DFT results

Within DFT (PBEsol), B2 AuMg (space group Pm-3m, cubic) is found to have a mean atomic volume of 17.3 Å³ per atom. Experimentally, AuMg (Pm-3m) has a volume of 17.31 Å³/atom (diffraction).

Within SevenNet-l3i5 (machine-learned potential), rock-salt LaAs (space group Fm-3m) (+3% biaxial strain in the (001) plane) is found to have a mean atomic volume of 31.1 Å³ per atom. When unstrained LaAs (Fm-3m) is measured, the volume is 28.72 Å³/atom (diffraction).